Calculated properties

Sn2S3Se [Imm2], +2.4% uniaxial strain along [100]
functional: r2SCAN meta-GGA
strain-induced change in total energy: 3.047 meV/atom
σ_uniaxial (tensile > 0): 1.659 GPa

CdS [P63mc]
functional: HSE06@PBE
theoretical band gap E_g: 2.07 eV
expt.: CdS (phase not stated): band gap 2.42 eV (direct, bulk)

Ge₂S₅Sc₂ [P-3m1]
functional: GW (G0W0@PBE)
theoretical direct gap E_g,dir: 1.257 eV

Ca₂NbO₆Sn [I4/m], under 5 GPa
functional: r2SCAN meta-GGA
cell volume per atom: 12.3 Å3/atom

CNb [P6₃/mmc], at the lattice parameters of NbN
functional: DFT (PBEsol)
density of states within about 0.2 eV of the Fermi energy: 0.695 states/eV per atom
mean Fermi speed: 4.055 10⁵ m/s
Voigt–Reuss–Hill shear modulus: 160.9 GPa
Young's modulus (Voigt–Reuss–Hill average): 425.1 GPa
elastic stiffness c11: 568.1 GPa
elastic stiffness c12: 255.8 GPa
expt.: unstrained CNb (Fm-3m): Young's modulus 580 GPa; unstrained CNb (cubic, Fm-3m): shear modulus 200 GPa (293 K)

NbP [P6₃/mmc], initial structure: NiAs type
functional: AM05
cell volume per atom: 15.4 Å3/atom

Hf₂O₆Ti [I4/mmm], under 4 GPa
functional: DFT (PBEsol)
theoretical direct gap E_g,dir: 1.470 eV

HLi [Fm-3m]
functional: PBEsol+D3(BJ)
static dielectric constant: 12.9
expt.: static permittivity 13.2 (298 K, 6Li isotope)

GeHfN₄O₂Si₂ [P1], at the lattice parameters of TiGeSi₂N₄O₂
functional: LAK
theoretical band gap E_g: 4.47 eV

Pb₃SnTe₄ [P4/mmm]
functional: GFN1-xTB (tight binding)
cell volume per atom: 28.9 Å3/atom

OY [F-43m], +1% (110) biaxial strain
functional: DFT (PBEsol)
theoretical band gap E_g: 0.00 eV

PtPd2NiSi4 [Pm], +2.4% biaxial strain in the (100) plane
functional: TPSS
density of states within about 0.2 eV of the Fermi energy: 0.320 states/eV per atom

TiMo2PtS8 [P3m1]
functional: PBE+D3(BJ)
cell volume per atom: 17.7 Å3/atom

gamma′-Co₄N
functional: PW91
density of states within about 0.2 eV of the Fermi energy: 1.312 states/eV per atom
spin polarization P close to the Fermi level: -78.41 %
maximum local spin moment: 1.890 μ_B
expt.: Co4N (Pm-3m): ordered moment 1.48 μB (film, for Co, 300 K, XMCD)

YSc2AlN4 [C2/m], -2% biaxial strain in the (100) plane
functional: DFT (PBE)
strain-induced change in total energy: 13.10 meV/atom
average in-plane stress (tensile positive): -9.088 GPa

InBP2 [P3m1]
functional: DFT (PBEsol)
calculated density: 4.391 g/cc
average nearest-neighbor distance: 2.124 angstrom
a-axis lattice constant: 3.601 angstrom
c-axis length: 6.315 angstrom
average nearest-neighbor distance at the 4-coordinate In site: 2.453 angstrom

O₆PbSn₂Sr [Fm-3m]
functional: PW91
cell volume per atom: 13.9 Å3/atom

C₂NbSi [R3m]
functional: PET-OMAD-S (machine-learned potential)
remark: without LO-TO splitting
highest optical phonon frequency at Γ: 720 1/cm

Hf₂O₈VW [C2/m]
functional: DFT (PBE)
cell volume per atom: 12.0 Å3/atom

ZrNiSn [F-43m], on the lattice of ZrPtSn
functional: DFT (PBE)
theoretical direct gap E_g,dir: 0.955 eV
expt.: unstrained ZrNiSn (half-Heusler, F-43m): smallest direct gap 1.0 eV (single crystal, optical reflectivity with Kramers-Kronig analysis)

AlNi₃ [Pm-3m], at the lattice parameters of Ni₃Sb
functional: DFT (PBEsol)
magnetic moment per atom: 0.18 μB/atom
expt.: unstrained AlNi3 (L12, Pm-3m): saturation moment per atom 0.0575 μB

Co₂FeNi [P2/m]
functional: EAM (force field)
lowest zone-center optical phonon frequency (negative if imaginary): 112.7 1/cm

CoFePt [I4mm]
functional: DFT (PBEsol)
E_form: -0.05 eV atom⁻¹

Li₂NbO₆Ta [R-3]
functional: revPBE
remark: doubtful: it includes the strain energy of another functional's geometry
E_form: -2.49 eV atom⁻¹

In6Se7 [P21/m], -1% uniaxial strain along [100]
functional: r2SCAN meta-GGA
cell volume per atom: 26.3 Å3/atom
expt.: unstrained In6Se7 (P21): volume 25.55 Å³/atom (diffraction)

TeZn [P6₃/mmc]
functional: PW91
remark: doubtful: it includes the strain energy of another functional's geometry
E − E_ZB: 308.4 meV/atom

CaSrTa2O6 [P4/mmm]
functional: DFT (PBEsol)
E_form: -2.90 eV atom⁻¹

Co₆Er₃Sn₅ [Immm]
functional: DFT (PBE)
a-axis lattice constant: 4.296 angstrom
b lattice parameter: 9.627 angstrom
c-axis length: 12.31 angstrom

orthorhombic Ba₂O₄Si, +0.75% (010) biaxial strain
functional: DFT (PBEsol)
a-axis lattice constant: 7.513 angstrom
b lattice parameter: 5.720 angstrom
c-axis length: 10.27 angstrom
calculated density: 5.518 g/cc
average nearest-neighbor distance: 1.930 angstrom
minimum first-shell distance around Ba: 2.615 angstrom
expt.: Ba2O4Si (Pnma): a = 7.507, b = 5.811, c = 10.22 Å (powder XRD, on the paper's own axes); unstrained Ba2O4Si (Pnma): density 5.48 g/cm³ (Eu2+-activated phosphor)

AgAu₂In [Pmm2], +2.4% shear deformation between [001] and [100]
functional: DFT (PBEsol)
density of states within about 0.2 eV of the Fermi energy: 0.261 states/eV per atom
mean Fermi speed: 11.46 10⁵ m/s
strain-induced change in total energy: 1.082 meV/atom
σ_shear: 0.917 GPa

C54-Si₂Ti, under 12 GPa
functional: DFT (PBEsol)
lowest zone-center optical phonon frequency (negative if imaginary): 205.8 1/cm

Nb₂S₈SnZr [P3m1], -1.6% (0001) biaxial strain
functional: GFN1-xTB (tight binding)
remark: doubtful: it relaxed to a cell whose proportions differ from the given one's by over 8%
density of states within about 0.4 eV of the Fermi energy: 0.679 states/eV per atom
strain-induced change in total energy: 2.732 meV/atom
average in-plane stress (tensile positive): -1.869 GPa